Computed values

At the r2SCAN meta-GGA level, U₂RhGe₂ (C2/m, #12) shows an energy of formation of -0.6 eV per atom. At the r2SCAN+rVV10 level, Ag₂ZnSiS₄ (Pc, #7) shows an energy of formation of -0.6 eV per atom. According to r2SCAN+rVV10, iron sulfarsenide (FeAsS) (P2₁/c, #14) has an energy of formation of -0.4 eV per atom. According to r2SCAN+U, Ba4CaCu2Cr4F28 (C2) has an energy of formation of -3.3 eV per atom. According to r2SCAN+rVV10, TlTaWO₆ (Ima2, #46) has an energy of formation of -2.5 eV per atom. According to r2SCAN+rVV10, Ga2AlAsTe3 (Pc) has an energy of formation of -0.4 eV per atom. At the HSEsol level, BiBe₂₆Se₂₇ (F4̄3m, #216) shows an energy of formation of -0.9 eV per atom. At the PBE0 level, Ba16Hf7TiO32 (P4/mmm) shows an energy of formation of -3.2 eV per atom. According to HSE06 hybrid DFT, Na2Ti3O7 (P21/m) has an energy of formation of -2.9 eV per atom. When it is measured, the formation enthalpy is -3481.9 kJ/mol (monoclinic, 298 K). At the r2SCAN meta-GGA level, CsCl-type LuCd shows an energy of formation of -0.3 eV per atom. At the r2SCAN+rVV10 level, Fe₅Si (P3̄m1, #164) shows an energy of formation of -0.2 eV per atom. According to r2SCAN meta-GGA, pyrite copper ditelluride has an energy of formation of 0.0 eV per atom. At the r2SCAN meta-GGA level, Ca₃CoMnO₆ (R3̄c, #167) shows an energy of formation of -2.6 eV per atom. At the r2SCAN+U level, FeCrTeO₆ (P4₂nm, #102) shows an energy of formation of -1.7 eV per atom. At the rev-vdW-DF2 level, SrSn₂Br₆ (C2/m, #12) shows an energy of formation of -1.2 eV per atom. At the r2SCAN meta-GGA level, LiCaN (Pnma) shows an energy of formation of -0.8 eV per atom. As measured, it has a formation enthalpy of -217 kJ/mol (powder, high-temperature oxide melt drop solution calorimetry). At the r2SCAN meta-GGA level, SrLaMgTaO₆ (P2₁, #4) shows an energy of formation of -3.4 eV per atom. According to r2SCAN meta-GGA, La₃InTe₆ (Cmc2₁, #36) has an energy of formation of -1.5 eV per atom. At the r2SCAN meta-GGA level, Zr4AlN2 (P63/mmc) shows an energy of formation of -1.2 eV per atom. According to r2SCAN meta-GGA, Ca₇GaTa₃₂O₈₈ (P1, #1) has an energy of formation of -3.2 eV per atom. According to r2SCAN meta-GGA, ThNiBN (P4/nmm, #129) has an energy of formation of -1.1 eV per atom. According to r2SCAN meta-GGA, gallium trifluoride (GaF₃) (R3̄c, #167) has an energy of formation of -2.9 eV per atom. When it is measured, the formation enthalpy is -1163 kJ/mol (298 K). According to r2SCAN meta-GGA, W₅Pt₃ (Cmmm, #65) has an energy of formation of -0.1 eV per atom. At the r2SCAN+rVV10 level, CaPtF6 (R-3) shows an energy of formation of -2.6 eV per atom.